First-principles data

| compound | symmetry | case | functional | remark | result | experiment |
|---|---|---|---|---|---|---|
| CmPt2 | Fd-3m, no. 227 | - | optB86b-vdW | doubtful: it includes the strain energy of another functional's geometry | ΔEf -1.05 eV atom⁻¹ | - |
| Pt1 S4 Se2 Sn2 | C2/m, no. 12 | - | rVV10 | - | frequency of the lowest Γ-point optical mode (negative values denote imaginary frequencies) 51.54 cm-1 | - |
| fergusonite LuTaO4 | C2/c, no. 15 | - | HSE06 | - | calculated minimum direct band gap 5.796 eV | - |
| Al3 As2 Cu1 S2 | P-4m2, no. 115 | - | MACE-MPA-0 (machine-learned potential) | - | frequency of the lowest Γ-point optical mode (negative values denote imaginary frequencies) 66.87 cm-1 | - |
| α-rhombohedral B | - | uniaxial strain ε = +1.5% along [11-20] | HSE06 | - | calculated minimum direct band gap 2.639 eV | B (amorphous): smallest direct gap = 2.08 eV (298 K, onset of direct absorption, tentative assignment, 0.37 um film, optical absorption) |
| CaMgGe | P63/mmc | - | HSE06 | - | calculated Eg 0.00 eV | - |
| Nb5Cr | Cmmm | -2.4% biaxial strain in the (010) plane | SevenNet-l3i5 (machine-learned potential) | - | frequency of the lowest Γ-point optical mode (negative values denote imaginary frequencies) 92.46 cm-1 | - |
| AlCl3 | R-3 | at 1.5 GPa | vdW-DF2 | - | average volume per atom 22.1 Å³/atom | AlCl3 (C2/m) at ambient pressure: volume = 22.09 Å³/atom (diffraction) |
| Ca2Pt3Au | R-3m | - | PBEsol | - | average volume per atom 18.8 Å³/atom | - |
| Al5 As4 In2 P3 | R3m, no. 160 | -0.5% (0001) biaxial strain | r2SCAN | - | lattice parameter a 4.015 Å; c-axis length 69.59 Å; density 3.881 g/cm^3; average nearest-neighbor distance 2.443 Å; shortest bond length from In to its first coordination sphere 2.506 Å; maximum distance from In to its first-shell neighbors 2.562 Å | - |
| Cd2 S5 Se1 Zn4 | R3m, no. 160 | - | r2SCAN | without LO-TO splitting | highest-frequency Γ mode without LO–TO splitting 342 cm-1 | - |
| ordered Ga0.625Al0.375As | R3m, no. 160 | - | PET-OMAD-S (machine-learned potential) | - | ΔEf -0.35 eV atom⁻¹ | - |